formula  symmetry  theory  remark  result  measured
titanium oxide TiO2  No. 152  HSE06 hybrid DFT  -  calculated band gap 5.05 eV  TiO2 (phase not stated): band gap 3.2 eV
zinc-blende ZrC  No. 216  PET-MAD-S 1.6 (machine-learned potential)  -  volume 16.4 Å³/atom  ZrC (Fm-3m): volume 12.98 Å³/atom (298 K, diffraction)
ordered Zr0.5Ti0.5SnS4  No. 12  r2SCAN meta-GGA  doubtful  hole mass (harmonic mean over directions) 0.432 m_e  -
iron cobalt boride FeCoB2  No. 11  PET-OMat-S (machine-learned potential)  -  volume 7.9 Å³/atom  -